double perovskite Ca₃WO₆ | HSE06 hybrid DFT | volume 12.9 Å³/atom [experimental value: volume = 12.91 Å³/atom (diffraction)]
B2 TiCo, double counting: fixed, kelvin: 600 | PBEsol+DMFT at 600 K with a fixed double counting | magnetic ions' share of the states at the poorer edge of the gap by DMFT, taken as 0 if there is no gap or a wide band sets it 0.0 %
CuPtAsS₂ (space group Cmc2₁) | DFT (PBE) | magnetic moment 0.00 μB/atom
silver ruthenium fluoride AgRuF₈ (space group P4/nmm) | DFT (PBE) | density 2.72 g/cm³ | energy above competing phases 10 meV/atom | cohesive energy 3.32 eV/atom | states at Fermi level 1.11 per eV per atom